First-principles data

TiSi5N8 (space group I-4) by GGA-PBEsol => formation energy from the elements -1.17 eV per atom
CSi9 (space group I-4) by HSE06@PBE => calculated min. direct gap 1.697 eV
ErGd4Re2C7 (space group Cmmm) by PBE+U => a-axis lattice constant 7.973 Å, b 14.79 Å, c-axis length 3.460 Å
NbOSe (space group Cmmm) by GGA-PBEsol => average DOS within approximately ±0.2 eV of the Fermi level 0.553 states/eV per atom
Al2NP (space group P3m1), (10-10) plane strained biaxially by -1.2% by GGA-PBEsol (remark: without LO-TO splitting) => highest Γ-point phonon frequency 659 1/cm
SnCdSe2, two-dimensional crystal, uniaxial Δa/a_0 = +0.75%, with a the shortest lattice vector by HSE06@PBE (remark: doubtful) => ionisation energy 5.86 eV
Sr2MnS4 (space group I4/mmm) by PET-OMat-S (machine-learned potential) => Voigt–Reuss–Hill shear modulus 20.74 GPa, Hill Young's modulus E_H 55.13 GPa, second-order elastic constant C11 83.98 GPa, second-order elastic constant C12 31.56 GPa, second-order elastic constant C13 38.29 GPa, second-order elastic constant C33 103.4 GPa
Mn6PbGe (space group P4/mmm) by PET-OMat-S (machine-learned potential) (remark: not the ground state) => lowest q = 0 optical phonon frequency ν_opt (minus sign if imaginary) 113.0 1/cm
WP (space group P-6m2) by PW91 => average DOS within approximately ±0.2 eV of the Fermi level 0.404 states/eV per atom, average electron speed at the Fermi level 6.503 10⁵ m/s
sphalerite ZnSe, uniaxially strained by +2% along [111] by GGA-PBEsol (remark: without LO-TO splitting) => highest Γ-point phonon frequency 208 1/cm [experimental value: unstrained ZnSe (zinc blende, F-43m): highest zone-centre phonon = 205 cm⁻¹ (powder, 300 K, Raman scattering)]
AlSn (space group R-3m) by r²SCAN (remark: doubtful: it includes the strain energy of another functional's geometry) => formation energy from the elements 0.34 eV per atom
HfTa4C5 (space group Immm) by LAK => average DOS within approximately ±0.2 eV of the Fermi level 0.244 states/eV per atom